rhombohedral ZnSnO3 (zinc metastannate) [R3c] (under biaxial strain of -2.4% in the (0001) plane) was studied in PET-OMAD-S (machine-learned potential), where its cell volume per atom equals 11.0 A^3/atom.
Within HSE06@PBE, CdZnSSe [R3m] is found to have a calculated min. direct gap of 1.941 eV. Experiment gives Cd0.5Zn0.5S0.5Se0.5 (wurtzite, P63mc) a band gap of 2.43 eV (film, 300 K, optical transmission).